Computed values

| Crystal | Symmetry | System | Functional | Remark | Result | experiment |
|---|---|---|---|---|---|---|
| wurtzite MgS | - | - | AFQMC | - | cohesive energy 4.000 eV per atom | MgS (Fm-3m): cohesive energy = 185 kcal/mol, or 4.01 eV per atom (298 K) |
| Ca2Ta2O7 | P-1, No. 2 | - | r2SCAN meta-GGA | without LO-TO splitting | highest optical phonon frequency at Γ 884 1/cm | - |
| Ag2HgBr2I2 | P1 | +1.5% biaxial strain in the (010) plane | AM05 | - | strain energy 0.690 meV atom⁻¹; average in-plane normal stress (+ tensile, − compressive) 0.212 GPa | - |
| ordered Sn0.125Ge0.625Si0.25 | Cmm2, No. 35 | +1.5% isotropic strain within the (001) plane | PET-OMat-S (machine-learned potential) | - | minimum optical phonon frequency ω_min at the Γ point (imaginary modes negative) 65.53 1/cm | - |
| CaWO4 | I4_1/a, No. 88 | +1.5% isotropic strain within the (001) plane | PET-MAD-S 1.6 (machine-learned potential) | - | volume per atom 13.3 Å³ per atom | unstrained CaWO4 (I41/a): volume = 13.04 Å³/atom (298 K, diffraction) |
| LaIrPt | Imma, No. 74 | - | r2SCAN meta-GGA | - | theoretical density 15.01 g/cc; nearest-neighbor distance averaged over all atoms 2.891 angstrom; cell parameter a 5.448 angstrom; cell length b 5.502 angstrom; c lattice constant 7.769 angstrom; mean Pt-site bond distance (CN = 6) 2.736 angstrom | - |
| B11 TiAu | P4/nmm | - | r2SCAN meta-GGA | - | theoretical density 12.08 g/cc; nearest-neighbor distance averaged over all atoms 2.719 angstrom; cell parameter a 3.326 angstrom; c lattice constant 6.085 angstrom; mean Ti-site bond distance (CN = 12) 2.927 angstrom | a = 3.335, c = 6.028 Å |
| BeTe | P4_2/mnm, No. 136 | +2% axial strain in the [110] direction | HSE06 hybrid DFT | - | calculated VBM–CBM gap 2.59 eV | unstrained BeTe (F-43m): band gap = 2.8 eV (indirect) |
| YNbO4 | I4_1/amd, No. 141 | in the unit cell of YVO4 | HSE06 hybrid DFT | - | calculated VBM–CBM gap 5.85 eV | unstrained YNbO4 (C2/c): band gap = 4.1 eV |
| YIrRh2C | P4/mmm | - | r²SCAN+D3(BJ)-ATM | - | volume per atom 14.4 Å³ per atom | - |
| Cd4SrO5 | I4/m | - | HSE06 hybrid DFT | doubtful: it includes the strain energy of another functional's geometry | formation energy from the elements -1.39 eV per atom | - |
| CaY2SnO | P4/mmm, No. 123 | - | r2SCAN meta-GGA | - | formation energy from the elements -1.62 eV per atom | - |
| KGaSnSeS3 | P1, No. 1 | in the unit cell of KGaGeSeS3 | HSEsol | - | calculated minimum direct band gap 3.042 eV | - |
| NaNb3O8 | C2/c, No. 15 | - | r²SCAN+D3(BJ) | - | electron effective mass 1.48 m_0 | - |
| ScPo | P6_3/mmc, No. 194 | - | optB88-vdW | without LO-TO splitting | highest optical phonon frequency at Γ 174 1/cm | - |
| rocksalt ScN | - | -1.5% isotropic strain within the (110) plane | r2SCAN meta-GGA | - | theoretical density 4.405 g/cc; nearest-neighbor distance averaged over all atoms 2.215 angstrom; minimum first-shell distance around Sc 2.215 angstrom; longest Sc bond length in the first coordination shell 2.240 angstrom; ε⊥ (normal to the (110) plane) 0.696 % | unstrained ScN (Fm-3m): density = 4.2 g/cm³ |
| lime (CaO) | - | +1% isotropic strain within the (110) plane | rigid-ion Morse (force field) | - | minimum optical phonon frequency ω_min at the Γ point (imaginary modes negative) 357.8 1/cm | - |
| WGe2 | I4/mmm, No. 139 | - | PET-OMAD-S (machine-learned potential) | - | formation energy from the elements -0.03 eV per atom | - |
| SrLaAg2Sn2 | P-3m1 | - | SevenNet-0 (machine-learned potential) | - | shear modulus (VRH average) 18.51 GPa; VRH-averaged elastic modulus E 49.08 GPa; second-order elastic constant C11 94.37 GPa; second-order elastic constant C12 45.17 GPa; second-order elastic constant C13 33.55 GPa; second-order elastic constant C33 46.20 GPa | - |
| TiCo4Au | F-43m, No. 216 | - | MACE-MPA-0 (machine-learned potential) | - | incompressibility 203 GPa | - |
| SnPbGe3Si3 | Pm | -1.6% biaxial strain in the (001) plane | WC | - | calculated VBM–CBM gap 0.00 eV | - |
| In3BSb4 | I-42m, No. 121 | - | r2SCAN meta-GGA | without LO-TO splitting | highest optical phonon frequency at Γ 501 1/cm | - |
| Sc6Co3NiZn2 | I4mm, No. 107 | - | DFT-LDA | doubtful: it includes the strain energy of another functional's geometry | energy relative to the composition-weighted average of Sc3Co2Zn and Sc3Ni2Zn in their P4/mmm forms 2.447 meV atom⁻¹ | - |
| Pt4Cu | I4/mmm, No. 139 | - | AM05 | - | volume per atom 14.2 Å³ per atom | - |